| crystal | space group | case | method | remark | result | experimental value |
|---|---|---|---|---|---|---|
| Mn2SSe | I41/amd | - | MACE-MPA-0 (machine-learned potential) | not the ground state | G_VRH 29.93 GPa; Young's modulus E in the Hill approximation 75.57 GPa; second-order elastic constant C11 101.2 GPa; second-order elastic constant C12 25.88 GPa; second-order elastic constant C13 26.99 GPa; second-order elastic constant C33 116.3 GPa | - |
| C7H6As2 | P21 | - | DFT (LDA) | - | CBM effective mass 1.51 m_0 | - |
| GeSn3TeSe3 | Imma | Imma order with 42% unlike pairs | SG4 | doubtful: it includes the strain energy of another functional's geometry | formation energy -0.3 eV per atom | - |
| Pb2VO4 | I4/mmm | - | optB86b-vdW | - | net magnetic moment μ 0.1 μB per atom | - |
| RbKH2I4 | I422 | - | DFT-PBEsol | - | calculated E_g^dir 3.814 eV | - |
| 1T-PtS2 | - | - | GFN1-xTB (tight binding) | doubtful: it relaxed to a cell whose proportions differ from the given one's by over 8% | mean atomic volume 16 Å^3/atom | volume 18.26 Å³/atom (diffraction) |
| In3PAs2 | Imm2 | - | DFT (r2SCAN) | - | lattice parameter along the a axis 4.271 angstrom; unit cell dimension b 12.81 angstrom; cell parameter along the c axis 6.037 angstrom; volumetric mass density 5.281 g/cc; avg. NN distance r_NN 2.588 angstrom | - |
| Mo4CoRh | F-43m | - | DFT (r2SCAN) | - | formation energy 0.4 eV per atom | - |
| Ag2CuAl | P4/mmm | - | SCAN+rVV10 | - | DOS near E_F (about ±0.2 eV) 0.275 states/eV per atom; average Fermi velocity 11.84 10⁵ m/s | - |
| VNi | R-3m | - | hybrid DFT (HSE06) | - | calculated bandgap energy 0.0 eV | - |
| SrMnNiGe2 | F222 | I-4m2 order | SOGGA | - | net magnetic moment μ 0.6 μB per atom | - |
| MgAg2MnO4 | P2/m | -2.25% biaxial strain in the (001) plane, other dimensions held | hybrid DFT (HSE06) | - | net magnetic moment μ 0.4 μB per atom | - |
| SrC6 | Pm-3m | - | DFT-PBEsol | - | calculated bandgap energy 0.0 eV | SrC6 (P63/mmc): band gap 0 eV (a metal, no gap) |
| Mg4SSe2Te | Ama2 | - | N12 | - | static ε_r 8 | - |
| Co2PdSiO4 | Fmm2 | under biaxial strain of +1.5% in the (001) plane | hybrid DFT (HSE06) | - | net magnetic moment μ 0.8 μB per atom | - |
| In5P4As | R-3m | - | MACE-MPA-0 (machine-learned potential) | - | min. optical phonon freq. at Γ (imag. as negative) 47.09 1/cm | - |